Computed values

1. CuNi4FeS8 [F-43m, no. 216], -1% [111] uniaxial strain: GGA-PBEsol unit-cell edge length a 9.321 Å, density 5.009 g/cc, average nearest-neighbour interatomic distance 2.179 Å, shortest bond length from Ni to its first coordination sphere 2.240 Å, longest Ni–neighbour distance in the first coordination sphere 2.270 Å, average Poisson strain 0.350 %
2. Ca2TiSnO6 [I4/m, no. 87]: r2SCAN+rVV10 (remark: doubtful) harmonic average of the effective mass of holes over crystal directions 2.165 m_e
3. HfGeSiTe6 [P2, no. 3]: GGA-PBE volume per atom 49.2 A^3/atom
4. Ba2SbI [P4/mmm, no. 123], +2.4% (001) biaxial strain, out-of-plane dimension fixed: revPBE+D3(BJ) E(ε) − E(0) 9.206 meV per atom, average in-plane stress (σxx + σyy)/2 (tensile > 0) 1.367 GPa
5. lanthanum lutetium oxide [P2_1/m, no. 11], +2% equibiaxial strain in (001): GGA-PBEsol unit-cell edge length a 5.865 Å, lattice parameter b 3.784 Å, c-axis lattice parameter 6.401 Å, density 8.462 g/cc, average nearest-neighbour interatomic distance 2.215 Å, shortest bond length from O to its first coordination sphere 2.158 Å
6. LaLuAl2O6 [R32, no. 155], -2.4% equibiaxial strain in (0001): GGA-PBEsol calculated direct band gap 4.645 eV
7. Na2ZnSiO4 [Pc], +1.2% biaxial strain in the (001) plane: GGA-PBE (remark: doubtful) harmonic average of the effective mass of holes over crystal directions 4.956 m_e
8. SnSiGe2 [Fmm2, no. 42], +3% (001) biaxial strain, out-of-plane dimension fixed: optB88-vdW electronic DOS in a window of about ±0.2 eV centered on the Fermi energy 0.085 states/eV per atom, E(ε) − E(0) 16.74 meV per atom, average in-plane stress (σxx + σyy)/2 (tensile > 0) 2.939 GPa
9. Cd3Se2Te [Cmc2_1, no. 36], -2% equibiaxial strain in (010): GGA-PBEsol volume per atom 29.4 A^3/atom
10. zirconium chloride [P2/c, no. 13], under an applied pressure of 1.5 GPa: GLLB-SC electron band mass 2.13 m_e
11. In5P2AsN2 [Cm, no. 8]: r²SCAN average N-site bond length (4 nearest neighbors) 2.224 Å
12. Ba3Al2Si2 [Immm], +3% biaxial strain in the (100) plane: LDA volume per atom 30.8 A^3/atom; vs measured: unstrained Ba3Al2Si2 (Immm): volume = 29.86 Å³/atom (diffraction)